Crystal; Symmetry; Case; experiment; Functional; Remark; Volume [Å3/atom]
wurtzite gallium antimonide; P6₃mc, #186; starting from the wurtzite structure; -; RPBE; -; 31.6
ordered Mg₀.₅Zn₀.₅O; P3m1, #156; 50% unlike-species pairs, P3m1 ordering; -; rigid-ion Morse (force field); -; 11.8
ordered Ge₀.₇₅Sn₀.₂₅O₂; C2/m, #12; -; -; MACE-MPA-0+D3(BJ) (machine-learned potential); -; 10.2
Y₂HfGeO₇; Cm, #8; P = 2.5 GPa; -; r2SCAN+rVV10; -; 12.0
MgCuNF; P3m1, #156; -; -; DFT (PBE); -; 14.1
tetragonal pentatantalum trisilicide; -; under biaxial strain of -1% in the (001) plane; unstrained Ta5Si3 (I4/mcm): volume 15.76 Å³/atom (diffraction); DFT (LDA); -; 15.2
ordered AgTa₀.₅Nb₀.₅O₃; Cm, #8; -; -; MACE-MPA-0 (machine-learned potential); doubtful; 13.1
SrHf₇; Pmm2, #25; under biaxial strain of +0.75% in the (001) plane; -; DFT (PBEsol); -; 23.3